DFT results

We ran r²SCAN on L11 silver antimony ditelluride and found that its B$_0$ is 52 GPa. As measured, AgSbTe2 (Fm-3m) has a bulk modulus of 45 GPa.
We ran r²SCAN on MgHg$_2$Te$_3$ (Cc) and found that its B$_0$ is 39 GPa.
We ran r²SCAN on BaAuSi (P-6m2) and found that its B$_0$ is 61 GPa.
When CaHfN$_2$ (R-3m) is calculated with r2SCAN+rVV10, the B$_0$ is 185 GPa.
We ran PBEsol on MnP-type palladium monogermanide and found that its B$_0$ is 145 GPa.
When Sr$_2$Ru$_3$O$_8$ (C2/m) is calculated with r²SCAN, the B$_0$ is 127 GPa.
When Cr5B6 (Cmmm) is calculated with r²SCAN, the B$_0$ is 253 GPa.
When BaTe$_2$O$_6$ (Cmcm) is calculated with r²SCAN, the B$_0$ is 87 GPa. Experiment gives it a bulk modulus of 88 GPa (synchrotron X-ray diffraction in a diamond-anvil cell).
When Lu$_5$Se$_4$ (R-3m) is calculated with r²SCAN, the B$_0$ is 78 GPa.
We ran r²SCAN on VO(AsO$_4$) (vanadyl arsenate) (Cc) and found that its B$_0$ is 52 GPa.
When HfTi$_4$Se$_{10}$ (C2/m) is calculated with r2SCAN+D4, the B$_0$ is 33 GPa.
We ran r2SCAN+rVV10 on Pr3GaTe2 (Fddd) and found that its B$_0$ is 58 GPa.
When Mg$_6$IrTl$_2$ (P-62m) is calculated with r²SCAN, the B$_0$ is 53 GPa.
We ran r²SCAN on ZnAl$_2$SnP$_4$ (I-42m) and found that its B$_0$ is 82 GPa.
When Zr$_3$ZnN (Cmcm) is calculated with r2SCAN+rVV10, the B$_0$ is 145 GPa.
When Y$_3$Si$_2$ (P4/mbm) is calculated with r2SCAN+rVV10, the B$_0$ is 81 GPa.
We ran r2SCAN+rVV10 on MnGa2S4 (I-4) and found that its B$_0$ is 47 GPa.
We ran r2SCAN+rVV10 on SnTe$_3$ (P2$_1$/m) and found that its B$_0$ is 22 GPa.
When CdGaSbTe (R3m) is calculated with r²SCAN, the B$_0$ is 45 GPa.
When Ti$_3$CO$_2$ (Fddd) is calculated with r²SCAN, the B$_0$ is 230 GPa.
When wurtz-stannite CCdTS is calculated with r2SCAN+rVV10, the B$_0$ is 75 GPa.
We ran r²SCAN on MnTaO4 (P2/c) and found that its B$_0$ is 190 GPa.
We ran r2SCAN+rVV10 on Ta2Te (P4/nmm) and found that its B$_0$ is 73 GPa.
When Pd$_4$Cu$_3$ (C2/m) is calculated with r²SCAN, the B$_0$ is 174 GPa.